First-principles data

Formula; Symmetry; experiment; Theory; Result
CuLiTe; P4/nmm; -; HSE06; calculated lowest direct bandgap 2.32 eV
GdAgTe2; P3m1; -; HSE06; calculated lowest direct bandgap 1.85 eV
InBa2O3Cl; P4/nmm; -; HSE06; calculated lowest direct bandgap 4.19 eV
BiSeI; Pnma; BiSeI (Pnma): smallest direct gap 1.39 eV (film, room-temperature photoluminescence peak); HSE06; calculated lowest direct bandgap 2.22 eV
ReMg2LiO6; R3; -; r2SCAN; calculated lowest direct bandgap 2.74 eV
NaOCN; R3m; density 1.937 g/cm³ (F5_1 type); PBE0; "calculated lowest direct bandgap 6.88 eV; ρ_calc 1.87 g cm⁻³"
Cs2S3O6; C2/c; -; HSE06; calculated lowest direct bandgap 5.48 eV
GaRaSiH; P6_3mc; -; HSE06; calculated lowest direct bandgap 0.79 eV
Ga2GeO5; C2/m; -; HSE06; calculated lowest direct bandgap 3.82 eV
Mg2Cu2Se3; R-3m; -; HSE06+D3; "calculated lowest direct bandgap 2.26 eV; ρ_calc 5.55 g cm⁻³; formation energy with respect to competing phases 7 meV per atom"
CsPb2Ta3O10; P4/mmm; -; HSE06; calculated lowest direct bandgap 4.12 eV
NbAgO3; Pmc2_1; NbAgO3 (Pbcm): optical gap 2.8 eV (roughly, at an unstated temperature, by optical absorption, on a polycrystal); HSE06; calculated lowest direct bandgap 3.32 eV
ScTeCl; C2/m; -; HSE06; calculated lowest direct bandgap 1.82 eV
Zn2P2Se6; R-3; -; HSE06; calculated lowest direct bandgap 2.49 eV
CuSbS2; Pnma; smallest direct gap 1.45 eV (powder, diffuse reflectance); r2SCAN; calculated lowest direct bandgap 0.88 eV
Ga2Ca3N4; C2/c; -; HSE06; calculated lowest direct bandgap 3.18 eV